Compound & Symmetry & Case & Functional & Remark & Result & experiment \\
\hline
MnRe$_2$O$_8$ & P$\bar{3}$m1, trigonal & +0.5% biaxial strain in the (0001) plane & PBEsol & not the ground state & magnetic moment 0.45 μ_B/atom & - \\
ScCrO$_4$ & I4$_1$/amd, tetragonal & spins ferromagnetic & OFR2 & - & density of states within about 0.4 eV of the Fermi energy 0.362 states/eV per atom; spin polarisation in the vicinity of the Fermi level 97.21 %; largest local magnetic moment (spin contribution) 0.930 μB & - \\
Ti5Pt3Ni2Ge5 & C2 & - & SOGGA & - & atomic volume 16.1 A^3/atom & - \\
SrAg6As2 & P4/mmm & - & HSE06 & - & calculated energy band gap 0.00 eV & - \\
Fe$_3$As & Pm$\bar{3}$n, cubic & - & PBEsol & - & density of states within about 0.2 eV of the Fermi energy 0.663 states/eV per atom; spin polarisation in the vicinity of the Fermi level -32.84 %; modulus of rigidity (Hill average) 82.64 GPa; Young's modulus (Voigt–Reuss–Hill average) 215.6 GPa; elastic stiffness constant C$_{11}$ 363.8 GPa; elastic stiffness constant C$_{12}$ 93.55 GPa & - \\
Sc$_2$CdGeO$_5$ & P3m1, trigonal & - & r2SCAN+rVV10 & - & median photon energy hν for optical transitions 6.370 eV & - \\
C$_4$H$_5$N$_2$O$_3$P & P2$_1$/c, monoclinic & at 3 GPa & LDA & doubtful & orientationally averaged effective hole mass (harmonic average) 2.542 m0 & - \\
NaBrF$_2$ & R$\bar{3}$m, rhombohedral & at 5 GPa & HSE06 & - & calculated direct band gap 2.904 eV; orientationally averaged effective hole mass (harmonic average) 1.005 m0 & - \\
CeIrAl$_4$Ga$_2$ & P4/mmm, tetragonal & +6.75% shear strain between [110] and [001] & rev-vdW-DF2 & doubtful: the run may have ended in a false, metastable or unconverged electronic or spin state & density of states within about 0.2 eV of the Fermi energy 0.707 states/eV per atom & - \\
CdSnSTe & Cm, monoclinic & - & PET-OMat-S (machine-learned potential) & - & bulk modulus B 19 GPa & - \\
Mg2NiAl & P63/mmc & +1.5% uniaxial strain along [1-100] & AM05 & - & calculated energy band gap 0.00 eV & - \\
InGa3AsSb3 & Amm2 & - & HSE06 & - & calculated energy band gap 0.53 eV & - \\
LaCu$_2$BiO$_2$Se$_2$ & P4mm, tetragonal & - & MACE-MPA-0 (machine-learned potential) & - & atomic volume 18.1 A^3/atom & - \\
C$_6$H$_{11}$NO$_5$ & P1, triclinic & - & LDA & - & atomic volume 7.5 A^3/atom & volume = 8.15 Å³/atom (150 K, diffraction) \\
NiCo$_4$ & I4/mmm, tetragonal & - & PBEsol & - & atomic volume 10.4 A^3/atom & - \\
Mn6AlGe & P-6m2 & - & r2SCAN+rVV10 & not the ground state & atomic volume 13.8 A^3/atom & - \\